Calculated properties

CsVMo2O8, (10-10) film, about 15 Å thick, with W for the outermost Mo / r²SCAN / calculated VBM–CBM gap 0.56 eV
SrGeSe₃ (C2/m), (001)-oriented surface, 18.8 Å thick film / GGA-PBEsol / calculated VBM–CBM gap 1.19 eV
Sn₆Se₅ (C2/m) / r2SCAN-L / calculated VBM–CBM gap 0.00 eV
tolovkite (IrSbS) (P213), (001) surface, 15.1 Å film / HISS / calculated VBM–CBM gap 1.32 eV
Mo₂C (R3̄m), (112̄0)-oriented surface, 10.4 Å thick film / r²SCAN / calculated VBM–CBM gap 0.00 eV [measured: bulk MoC0.5 (alloy, β, hexagonal, P63/mmc): band gap 0 eV (a metal, no gap)]
Au5Ag (Cmmm) / GGA-PBEsol / calculated VBM–CBM gap 0.00 eV
KCuO₂ (Cmcm), (100)-oriented surface, 11.2 Å thick film / HSE / calculated VBM–CBM gap 2.32 eV
SrRuSi₃ (I4mm), (100)-oriented surface, 6.3 Å thick film / HSEsol / calculated VBM–CBM gap 0.00 eV
Sr₄SnP (P4/mmm), (101)-oriented surface, 4.4 Å thick film / HSE12 / calculated VBM–CBM gap 0.00 eV
Cu₂GeTe₃ (Imm2), (010)-oriented surface, 12.6 Å thick film / HSE / calculated VBM–CBM gap 0.00 eV
Li2IrI3Br3 (P1) / HSE06+D3(BJ) (remark: doubtful: a missing or small moment may come from starting with too little spin, or none) / calculated VBM–CBM gap 0.00 eV
TmMnO3 (Pnma), (001) surface, 5.2 Å film / PBEsol+DMFT (remark: 4f levels left out) / calculated VBM–CBM gap 2.02 eV
Ga3AlAs4 (P3m1), (11-20) surface, 4.0 Å film / PBE0@PBE / calculated VBM–CBM gap 3.27 eV [measured: Ga0.75Al0.25As (alloy, F-43m): band gap 1.81 eV (film, 300 K, direct, reflectivity)]
AuCuIn, (001)-oriented film, approximately 14 Å thick, indexed in the ordered unit cell, with Pd on the outermost In sites / HSE / calculated VBM–CBM gap 0.00 eV
Zr5In3 (Fmmm), (110) surface, 5.1 Å film / GGA-PBEsol / calculated VBM–CBM gap 0.00 eV
RhAs (Pnma), (100) surface, 14.1 Å film / DFT-LDA / calculated VBM–CBM gap 0.00 eV [measured: bulk RhAs (B31, Pnma): band gap 0 eV (a metal, no gap)]
Rb₂MgI₄ (I4/mmm) / evGW@r2SCAN / calculated VBM–CBM gap 5.55 eV
chalcopyrite ZnSnN2 (I-42d) / HSE / calculated VBM–CBM gap 1.23 eV
BiIn₃Sb₂Te₉ (Cm), 2D sheet, thickness of 2 layers / HSE06+D3(BJ) / calculated VBM–CBM gap 0.52 eV
Ga₂TeSe (Pnma), 2D sheet, thickness of 2 layers / r2SCAN+rVV10 / calculated VBM–CBM gap 1.54 eV [measured: GaTe0.5Se0.5 (alloy, monoclinic, C2/m): band gap 1.8 eV (nanostructure, photoluminescence)]
Mg₂CdHgSe₄ (Cm), (010)-oriented surface, 6.4 Å thick film / HISS+SOC / calculated VBM–CBM gap 2.95 eV
Ti₃Fe₄Ga (P4/mmm), (110)-oriented surface, 8.2 Å thick film / SOGGA / calculated VBM–CBM gap 0.00 eV
Ag₂Te₃ (Immm), (001)-oriented surface, 5.0 Å thick film / HISS / calculated VBM–CBM gap 0.00 eV
InGaAl₃Sb₅ (Cm) / HSE / calculated VBM–CBM gap 1.34 eV
Hf₂Nb₃TiC₆ (C2/m), (100)-oriented surface, 9.5 Å thick film / r²SCAN / calculated VBM–CBM gap 0.00 eV
Nb₅In₂ (C2/m), (100)-oriented surface, 9.9 Å thick film / HSE / calculated VBM–CBM gap 0.00 eV
SrAgCrTe₃ (P2₁/m), (010)-oriented surface, 8.4 Å thick film / HSE / calculated VBM–CBM gap 0.57 eV
GdPt₂Si₂ (P4/nmm), (100)-oriented surface, 8.3 Å thick film / HSE / calculated VBM–CBM gap 0.00 eV
CsLiCdO2 (P-1), (010) surface, 16.9 Å film / HSE / calculated VBM–CBM gap 2.62 eV
CoTeBr (Pmmn), 2D sheet, thickness of 2 layers / DFT-LDA / calculated VBM–CBM gap 0.00 eV
Sr₅N₂S₂ (C2/m) / HISS / calculated VBM–CBM gap 2.04 eV
Sc2Se (Pnma), (100) surface, 10.8 Å film / HSE12 / calculated VBM–CBM gap 0.00 eV